Benchmark for Cs6Bi4O9 (P-1)

Volume. Calculations give 25.68 Å³/atom with DFT-r2SCAN. Measurements give 24.97 Å³/atom (diffraction).